Calculated properties

At the PBE0@PBE level, YAlO3 (R-3c) shows a calculated smallest direct gap of 7.817 eV.
According to LDA, HfPtSi (F-43m) has a calculated smallest direct gap of 2.115 eV.
At the PBE0 level, CaTi4P6O24 (R-3) shows a calculated smallest direct gap of 5.326 eV.
According to HSE06@PBE, a two-dimensional (2D) nanosheet of HSnPO₃ (uniaxial ΔL/L0 = +2.25% along the in-plane direction orthogonal to a shortest lattice vector) has a calculated smallest direct gap of 5.338 eV.
According to LDA (VWN), GeBi₂Sb₂Te₇ (No. 164) (uniaxial [11-20] strain of +3%) (remark: doubtful: the gap is so narrow that the bands may be crossed or inverted) has a calculated smallest direct gap of 0.108 eV.
At the GGA-PBEsol level, ScInAl₂O₆ (No. 164) shows a calculated smallest direct gap of 3.094 eV.
According to HSE06, K₃NaTe₂O₆ (No. 147) (ε_biax = -1.2% in the (0001) plane) has a calculated smallest direct gap of 5.073 eV.
At the HSE06+D3(BJ) level, a two-dimensional (2D) nanosheet of LiCuBr₂ (uniaxial ΔL/L0 = +0.5% along the in-plane direction orthogonal to a shortest lattice vector) shows a calculated smallest direct gap of 4.052 eV.
According to GW (G0W0@PBE), w-boron nitride ([11-20] axis strained by -3%, remaining dimensions unchanged) has a calculated smallest direct gap of 10.18 eV. As measured, BN (hexagonal (h-BN), P63/mmc) has a smallest direct gap of 6.4 eV (film, 300 K, photocurrent spectroscopy).
At the HSE06@PBE level, ordered ZnSe₀.₅Te₀.₅ (No. 115) (uniaxial [110] strain of -1%) shows a calculated smallest direct gap of 1.671 eV. As measured, unstrained ZnSe0.5Te0.5 (alloy, F-43m) has a band gap of 2.12 eV.
At the GGA-PBEsol level, anatase-type stannic oxide (No. 141) shows a calculated smallest direct gap of 1.899 eV. As measured, SnO2 (tetragonal, P42/mnm) has a band gap of 3.6 eV.
According to rev-vdW-DF2, PbZnTe₂ (No. 156) has a calculated smallest direct gap of 1.282 eV.